[PBEsol+DMFT at 600 K with a fixed double counting, paramagnetic] B4CrMn2 (#71): paramagnetic DMFT band gap = 0.0 eV, mass enhancement m*/m from DFT+DMFT = 3.46, coefficient of the T-linear electronic heat capacity per formula unit in DMFT = 80.2 mJ/(mol K²), largest equal-time local moment ⟨m_z²⟩^(1/2) from dynamical mean-field theory (DMFT) = 2.36 μ_B, largest dynamically screened local magnetic moment along a single axis in the paramagnetic phase (DMFT) = 1.49 μ_B
[PBEsol] Cr2Ni9Ti (#123): ΔEf = -0.16 eV per atom
[GW (G0W0@r²SCAN)] Ga2GeTe (#122): computed band-gap energy = 1.18 eV
[diffusion Monte Carlo on cohesion (with LDA's fixed nodes)] MgTe (magnesium telluride) (#225): atomisation energy per atom calculated with diffusion QMC = 3.00 eV per atom; vs experiment: MgTe (phase not stated): cohesive energy = 571 kJ/mol (heats of formation)
[r2SCAN] Ni2Y4Zn3 (#65): density = 5.95 g/cm3, E_compound − E_competing phases = 24 meV per atom, cohesive energy of the solid = 3.74 eV per atom, DOS at the Fermi level = 0.65 per eV per atom
[r2SCAN] BaPt5Ge2 (Immm), (100) surface: E_surf = 0.97 J/m^2
[r2SCAN] HfMo2 (#194): ΔEf = -0.16 eV per atom; vs experiment: HfMo2 (Fd-3m): formation enthalpy = -19.2 kJ/mol (powder, high-temperature direct synthesis calorimetry)
[r²SCAN+rVV10] RuPS (P213): volume per atom = 15.3 Å^3/atom
[r2SCAN] Ba2IP (#166): incompressibility = 28 GPa
[r2SCAN] Pt11In5 (P2/m): density = 17.08 g/cm3, E_compound − E_competing phases = 18 meV per atom, cohesive energy of the solid = 5.13 eV per atom, DOS at the Fermi level = 0.44 per eV per atom
[AMSET (on r²SCAN's bands)] GaInS3 (#36): electron mobility in the cell = 168.1 cm2/V·s, hole mobility μp in the solar cell = 15.9 cm2/V·s
[r²SCAN+U] Mo2O5 (I-4): volume per atom = 13.5 Å^3/atom
[r2SCAN] B1 cadmium oxide: shear modulus = 53.5 GPa, Young modulus = 143 GPa
[r2SCAN] C2PaY (#166): magnetic moment = 0.00 μ_B/atom
[AFQMC on cohesion (with the RPA's size correction)] Br4K2Te (#139): AFQMC cohesive energy = 2.685 eV per atom, proportion of the cohesion energy arising from correlation effects = 42 %
[r²SCAN+rVV10] Cd2Se4Sn (#82): volume per atom = 28.2 Å^3/atom